First-principles data

When trigonal tellurium is calculated with LDA (remark: without LO-TO splitting), the highest optical phonon frequency at Γ is 125 cm⁻¹. As measured, it has a highest zone-centre phonon of 141.2 cm⁻¹ (powder, Raman).

When a two-dimensional (2D) nanosheet of molybdenum diselenide (MoSe2) is calculated with PBEsol (remark: without LO-TO splitting), the highest optical phonon frequency at Γ is 356 cm⁻¹.

When SnPbY2O6 (R32) is calculated with optB88-vdW (remark: without LO-TO splitting), the highest optical phonon frequency at Γ is 642 cm⁻¹.

We ran EAM (force field) on NiTa2 (Fm-3m) (remark: without LO-TO splitting) and found that its highest optical phonon frequency at Γ is 249 cm⁻¹.

When GaAlAs2 (P3m1) (-1% biaxial strain in the (0001) plane) is calculated with AM05 (remark: without LO-TO splitting), the highest optical phonon frequency at Γ is 361 cm⁻¹.

We ran LDA on OsGe (P213) (on the lattice of OsSi) (remark: without LO-TO splitting) and found that its highest optical phonon frequency at Γ is 341 cm⁻¹.

When MnB2 (P6/mmm) is calculated with CHGNet 0.3.0 (machine-learned potential) (remark: not the ground state; without LO-TO splitting), the highest optical phonon frequency at Γ is 706 cm⁻¹.

When B4N3Sb (P-6m2) is calculated with PBE+D3(BJ) (remark: without LO-TO splitting), the highest optical phonon frequency at Γ is 1501 cm⁻¹.

We ran CHGNet 0.3.0 (machine-learned potential) on iron borate (FeBO3) (R-3c) (in the ScBO3 lattice) (remark: without LO-TO splitting) and found that its highest optical phonon frequency at Γ is 1011 cm⁻¹.

We ran PBEsol on InSc2YN4 (P4mm) (-0.75% (001) biaxial strain) (remark: without LO-TO splitting) and found that its highest optical phonon frequency at Γ is 601 cm⁻¹.

We ran PBE on ordered PbSe0.5Te0.5 (R-3m) (remark: without LO-TO splitting) and found that its highest optical phonon frequency at Γ is 118 cm⁻¹.

When Bi2Zn3S2Cl8 (C2/m) is calculated with LDA (remark: without LO-TO splitting), the highest optical phonon frequency at Γ is 416 cm⁻¹.

We ran GFN1-xTB (tight binding) on lonsdaleite (carbon) (P6_3/mmc) (remark: without LO-TO splitting) and found that its highest optical phonon frequency at Γ is 1330 cm⁻¹. When C (diamond, Fd-3m) is measured, the highest zone-centre phonon is 1332 cm⁻¹ (single crystal, Raman).

We ran PET-OMat-S (machine-learned potential) on Al3Ga3As2Sb4 (Cm) (remark: without LO-TO splitting) and found that its highest optical phonon frequency at Γ is 335 cm⁻¹.

We ran PET-MAD-S 1.6 (machine-learned potential) on ordered GaAs0.5Sb0.5 (P3m1) (remark: without LO-TO splitting) and found that its highest optical phonon frequency at Γ is 252 cm⁻¹.

We ran PBEsol on tetragonal barium peroxide (I4/mmm) (remark: without LO-TO splitting) and found that its highest optical phonon frequency at Γ is 919 cm⁻¹. Measurements on it find a highest zone-centre phonon of 843 cm⁻¹ (powder, Raman).

When Cs2Ge2Cl3Br3 (P4mm) is calculated with PET-OMat-S (machine-learned potential) (remark: without LO-TO splitting), the highest optical phonon frequency at Γ is 260 cm⁻¹.

When chalcopyrite AgInSe2 (I-42d) is calculated with PET-OMat-S (machine-learned potential) (remark: without LO-TO splitting), the highest optical phonon frequency at Γ is 192 cm⁻¹. Measurements on it find a highest zone-centre phonon of 219 cm⁻¹ (single crystal, polarised far-infrared reflectivity at room temperature).

We ran MACE-MPA-0 (machine-learned potential) on Hf2ScKO6 (Amm2) (remark: without LO-TO splitting) and found that its highest optical phonon frequency at Γ is 782 cm⁻¹.

We ran SevenNet-0 (machine-learned potential) on NaScF4 (R-3m) (remark: without LO-TO splitting) and found that its highest optical phonon frequency at Γ is 455 cm⁻¹.

We ran r2SCAN+D3(BJ) on InGaAl2N4 (P-42m) (remark: without LO-TO splitting) and found that its highest optical phonon frequency at Γ is 699 cm⁻¹.

When Al2GaIn2P5 (R3m) (uniaxial [1-100] strain of +3.6%, laterally clamped) is calculated with r²SCAN (remark: without LO-TO splitting), the highest optical phonon frequency at Γ is 448 cm⁻¹.

When Ti3CN2 (P-3m1) ((0001) biaxial strain, ε∥ = +1.5%, ε⊥ = 0) is calculated with GFN1-xTB (tight binding) (remark: without LO-TO splitting), the highest optical phonon frequency at Γ is 473 cm⁻¹.

When InGaAl2O6 (R3) (at 7.5 GPa) is calculated with PBEsol (remark: without LO-TO splitting), the highest optical phonon frequency at Γ is 718 cm⁻¹.

We ran LDA on CaGa2P2 (P63/mmc) (remark: without LO-TO splitting) and found that its highest optical phonon frequency at Γ is 329 cm⁻¹.

We ran LDA on TlAgI2 (P4/mmm) (remark: without LO-TO splitting) and found that its highest optical phonon frequency at Γ is 115 cm⁻¹.

When NbHfO4 (P-4m2) is calculated with PBEsol (remark: without LO-TO splitting), the highest optical phonon frequency at Γ is 657 cm⁻¹.

When GaAl4P4As (R3m) (at 4 GPa) is calculated with r²SCAN (remark: without LO-TO splitting), the highest optical phonon frequency at Γ is 498 cm⁻¹.

When Al4GaSc3O12 (R3) is calculated with SevenNet-l3i5 (machine-learned potential) (remark: without LO-TO splitting), the highest optical phonon frequency at Γ is 720 cm⁻¹.

We ran LDA on GeSi2 (I-4m2) (remark: without LO-TO splitting) and found that its highest optical phonon frequency at Γ is 481 cm⁻¹.

We ran PBE+D3(BJ) on antimony trisulfide (Sb2S3) (R-3m) (remark: without LO-TO splitting) and found that its highest optical phonon frequency at Γ is 289 cm⁻¹.

When HfZrN2 (R3m) is calculated with PET-MAD-S 1.6 (machine-learned potential) (remark: without LO-TO splitting), the highest optical phonon frequency at Γ is 525 cm⁻¹.